Computed values

Calculations on Cs3RbAu2P2 (Pm) with MS-PBEl yield a cell volume per atom of 37 Å^3/atom.

Calculations on NiLaSb (F-43m) with DFT (r2SCAN) (remark: without LO-TO splitting) yield a highest Γ-point phonon frequency of 162 1/cm.

Calculations on MoTeS4 (P2/m) (+1% biaxial strain in the (100) plane) with PBEsol+SOC yield a mean density of states in a window of roughly ±0.2 eV centred on EF of 0.770 states/eV per atom and a largest on-site spin moment of 0.002 Bohr magnetons.

Calculations on GaIBr (C2/m) with r2SCAN+D3(BJ) (remark: doubtful: the cell and its end members may not have kept one structure) yield a ΔH_mix relative to GaI2 (C2/m) and GaBr2 (C2/m) of 4.574 meV/atom.

Calculations on CuNiIr (P3m1) with MVS yield a mean density of states in a window of roughly ±0.2 eV centred on EF of 0.831 states/eV per atom, a Fermi velocity averaged over the Fermi surface of 4.015 10⁵ m/s, a spin polarisation in the vicinity of the Fermi level of -60.04 % and a largest on-site spin moment of 0.794 Bohr magnetons.

Calculations on scandium orthoaluminate (Pmc21) with PET-OMat-S (machine-learned potential) (remark: without LO-TO splitting) yield a highest Γ-point phonon frequency of 842 1/cm.

Calculations on ZnS (P3m1) (+1% biaxial strain in the (11-20) plane) with DFT (PBEsol) yield a total (electronic + ionic) dielectric constant of 9. Experiment gives unstrained ZnS (F-43m) a static permittivity of 8.9 (300 K, oscillator fit to infrared reflectivity).

Calculations on CuSrP (P-6m2) with DFT (PBEsol) yield a mean density of states in a window of roughly ±0.2 eV centred on EF of 0.262 states/eV per atom, a Fermi velocity averaged over the Fermi surface of 3.396 10⁵ m/s, a G_VRH of 48.57 GPa, a Hill-averaged Young's modulus of 119.4 GPa, a second-order elastic constant C11 of 163.4 GPa and a second-order elastic constant C12 of 47.51 GPa.

With r2SCAN-L, we obtain for GaAlN2 (R-3m) (at 8 GPa) a computed direct band gap of 3.411 eV.

With DFT (PBEsol), we obtain for Ca3BSbO3 (P63/mmc) a cell volume per atom of 18 Å^3/atom.

Calculations on YPd2As2 (P-3m1) with DFT (PBEsol) yield an electrical resistivity at 300 K of 26 μΩ·cm.

With hybrid DFT (HSE06), we obtain for ordered Mg0.2Zn0.8Se0.6Te0.4 (R3m) (-2% biaxial strain in the (0001) plane) an out-of-plane strain normal to (0001) of 1.238 %.

Calculations on HfMg2O4 (Pbam) with DFT (PBEsol) yield a lowest zone-center optical phonon frequency (negative if imaginary) of 82.15 1/cm.

With DFT (PBEsol), we obtain for ZrIrCoAl (F-43m) (+2.4% biaxial strain in the (001) plane) a mean density of states in a window of roughly ±0.2 eV centred on EF of 0.420 states/eV per atom, a Fermi velocity averaged over the Fermi surface of 3.374 10⁵ m/s, a spin polarisation in the vicinity of the Fermi level of 46.19 %, a largest on-site spin moment of 0.950 Bohr magnetons, a ΔE vs. the undeformed cell of 13.12 meV/atom and a mean in-plane stress σ∥ (positive = tensile) of 5.885 GPa.

With PET-OMat-S (machine-learned potential), we obtain for IrMoZrHf (F-43m) (remark: without LO-TO splitting) a highest Γ-point phonon frequency of 193 1/cm.

Calculations on Sn4Pt (Ccce) with DFT (PBEsol) yield a mean density of states in a window of roughly ±0.4 eV centred on EF of 0.346 states/eV per atom.

Calculations on AlSnCsF6 (P1) with DFT (PBEsol) yield a G_VRH of 11.02 GPa, a Hill-averaged Young's modulus of 28.21 GPa, a Poisson's ratio (Hill) of 0.280, a longitudinal sound speed in the polycrystalline material of 2.961 km s⁻¹ and a transverse sound velocity vt of the polycrystalline aggregate of 1.636 km s⁻¹.

With PET-OMat-S (machine-learned potential), we obtain for CuAu2Mo (P4/mmm) a lowest zone-center optical phonon frequency (negative if imaginary) of 72.96 1/cm.

With DFT (PBEsol), we obtain for ordered Na0.75Li1.25Te (P-43m) a harmonic average of the effective mass of holes over crystal directions of 0.549 m0, a G_VRH of 11.21 GPa, a Hill-averaged Young's modulus of 29.12 GPa, an ω_max(Γ) of the simulation cell of 326.8 1/cm, a ΔH_mix relative to Li2Te (Fm-3m) and Na2Te (Fm-3m) of 42.44 meV/atom and a Poisson's ratio (Hill) of 0.298.

With PET-MAD-S 1.6 (machine-learned potential), we obtain for Zr4Ga2CN (P-3m1) a bulk elastic modulus of 130 GPa.

Calculations on germanium carbide (P-6m2) with DFT (PBEsol) yield a mean density of states in a window of roughly ±0.2 eV centred on EF of 0.373 states/eV per atom, a Fermi velocity averaged over the Fermi surface of 9.957 10⁵ m/s and a ΔE (vs. R3m phase) of 1148 meV/atom.

Calculations on ordered InSb0.25P0.75 (Pm-3m) with hybrid DFT (HSE06) (remark: doubtful: the k-mesh, or the interpolation on it, may be too coarse) yield a mean density of states in a window of roughly ±0.2 eV centred on EF of 0.348 states/eV per atom.

With HSE12s, we obtain for SnSrCs2Te4 (I-42m) (on the lattice of Rb2SrSnTe4) a computed band gap of 1.9 eV.

Calculations on Nb3C (Immm) with hybrid DFT (HSE06) yield a mean density of states in a window of roughly ±0.2 eV centred on EF of 0.447 states/eV per atom and a Fermi velocity averaged over the Fermi surface of 4.634 10⁵ m/s.